| Crystal | Symmetry | Case | Method | Remark | Result | experimental value |
|---|---|---|---|---|---|---|
| (103) anti-ThCr2Si2-type La₂BiO₂ surface | - | - | DFT (r2SCAN) | - | E_surf 0.72 J m-2 | - |
| magnesium-doped AlSb with a dopant concentration of 10^17.6 cm⁻³, annealed at 450 °C after growth at 450 °C, an anion share of 0.5 and a hydrogen partial pressure of 10^−1 bar | - | - | Our DFT code (r2SCAN) | an upper limit | base-10 logarithm of the compensating charge per cubic centimeter 12 | - |
| monoclinic Cs₄Sb₂O₅ | Cm, monoclinic | - | DFT (r2SCAN) | - | calculated smallest direct gap 3.14 eV | - |
| orthorhombic Ba₃SiO | Pnma, orthorhombic | - | r2SCAN+rVV10 | - | formation energy -1.45 eV atom⁻¹ | - |
| triclinic Zn₂GaSe₃Br | P1, triclinic | - | the study of doping limits (r2SCAN+rVV10, against HSE06's band edges) | - | p-type doping limit relative to the valence band maximum 1.03 eV; n-type Fermi-level pinning position below the conduction band edge 0.90 eV; lesser of the p-type doping limit above EV and the n-type doping limit below EC 0.90 eV | - |
| tetragonal Cs₃Ag₃I₂Br₄ | I4̄m2, tetragonal | element: Ag, temperature: 600, vacancies: 0 | PET-MAD corrected by r2SCAN+rVV10, by classical dynamics | - | logarithm of the silver tracer diffusion coefficient D* (or its upper limit) in the pristine crystal at 600 K -4.78 log₁₀ of cm²/s; base-10 logarithm of the silver ion conductivity (or its upper limit) in the pristine crystal at 600 K from molecular dynamics using a DFT-corrected interatomic potential -0.42 S/cm | - |
| cubic ScZr₃ | Pm3̄m, cubic | - | DFT (PBE) | - | formation energy 0.03 eV atom⁻¹ | - |
| monoclinic Cd₂ZnTeO₆ | P2₁/c, monoclinic | - | hybrid DFT (HSE06) | - | calculated band gap Eg 2.78 eV | - |
| (11̄0) triclinic Nd₃AlTi₃O₁₂ surface | P1, triclinic | - | DFT (r2SCAN) | - | E_surf 1.32 J m-2 | - |
| KCaP | P4/nmm | - | r2SCAN+rVV10 | - | ρ 1.98 g/cm^3; energy above the convex hull of competing phases -68 meV atom⁻¹; cohesive energy per atom 3.20 eV atom⁻¹ | - |
| ScCu4Al8 | I4/mmm | - | DFT (r2SCAN) | - | net magnetization 0.00 Bohr magnetons per atom | - |
| tetragonal YNbO₄ | I4₁/amd, tetragonal | - | DFT (r2SCAN) | - | calculated band gap Eg 4.61 eV | YNbO4 (C2/c): band gap = 4.1 eV (powder, absorption edge and luminescence excitation) |
| orthorhombic DyThAsS₂ | Pnma, orthorhombic | non-spin-polarized | DFT (r2SCAN) | - | volume 23.6 Å^3/atom | - |
| Ca3Bi2Cl12 | P312 | - | r2SCAN+rVV10 | - | formation energy -2.03 eV atom⁻¹ | - |
| orthorhombic Al₅As₄P | Cmc2₁, orthorhombic | point defect Be_Al | a hydrogen-like model (on r2SCAN's band mass) | - | acceptor CTL w.r.t. VBM 0.09 eV; ionisation energy of the defect's deepest level with respect to the closer band edge 0.09 eV | - |
| orthorhombic ThSiTe | Imm2, orthorhombic | - | r2SCAN+rVV10 | - | energy above the convex hull of competing phases -14 meV atom⁻¹ | - |
| orthorhombic PrNiH₃ | Cmcm, orthorhombic | - | DFT (r2SCAN) | 4f moments left out | net magnetization 0.00 Bohr magnetons per atom | - |
| germanium–silicon with 10% silicon content, grown at 900 °C and doped with gallium to 10^20.45 atoms/cm³ | - | - | VASP (PBEsol with hybrid band edges) | - | log₁₀ of the free-hole density nh in cm⁻³ 20.45; acceptor depth 0.0117 eV | - |
| Si: the Si(001) surface with 1 Cl, 1 Ge and 3 H added, structure 1fb5ae | - | - | Our DFT code (PBEsol) | - | E_rel (start = 0) -3.48 eV | - |
| trigonal Si₃As₂I₃ | P3̄, trigonal | - | HSE06+D3 | - | calculated smallest direct gap 2.30 eV; ρ 4.01 g/cm^3; energy above the convex hull of competing phases 26 meV atom⁻¹ | - |
| SrZrN2 | R-3m | - | DFT (r2SCAN) | - | net magnetization 0.00 Bohr magnetons per atom | - |
| trigonal CsAu₃S₂ | P3̄m1, trigonal | - | r2SCAN+rVV10 | - | ρ 7.79 g/cm^3; energy above the convex hull of competing phases -33 meV atom⁻¹; cohesive energy per atom 3.55 eV atom⁻¹ | - |
| Y4Ge3SiO14 | R-3m | - | DFT (r2SCAN) | - | volume 10.8 Å^3/atom | - |
| SnSe with 10^19.58 lithium dopant atoms per cubic centimetre, synthesized at 520 °C with the anion share set to 1 | - | - | Our DFT code (r2SCAN) | in holes, at the solubility limit | log₁₀(doping limit/cm⁻³) 20.22 | - |
| monoclinic CuFeInO₄ | Cm, monoclinic | - | r2SCAN+U | - | maximum on-site magnetic moment 3.83 μ_B; saturation magnetization 0.00 T | - |
| Ag4TiS4 | I-42m | - | r2SCAN+rVV10 | - | calculated band gap Eg 1.08 eV | - |
| (001) tetragonal CsRu₂Se₂ surface | I4/mmm, tetragonal | alt. termination | DFT (PBE) | - | E_surf 0.39 J m-2 | - |
| tetragonal KLaF₄ | P4/mmm, tetragonal | - | DFT (r2SCAN) | - | ρ 4.11 g/cm^3; energy above the convex hull of competing phases 19 meV atom⁻¹; cohesive energy per atom 5.39 eV atom⁻¹ | - |
| NaPtAs | I41md | (101) surface | DFT (r2SCAN) | - | E_surf 0.58 J m-2 | - |
| (112̄0) rhombohedral Ba₂Pd₃Tl surface | R3̄m, rhombohedral | alt. termination | DFT (r2SCAN) | - | E_surf 0.63 J m-2 | - |
| Ra3ScPo2S3 | P63/mcm | (11-20) surface | r2SCAN+rVV10 | - | electron work function 1.95 eV | - |
| (011̄2) rhombohedral LiY₂Rh₃ surface | R3̄m, rhombohedral | - | DFT (r2SCAN) | - | electron work function 3.18 eV | - |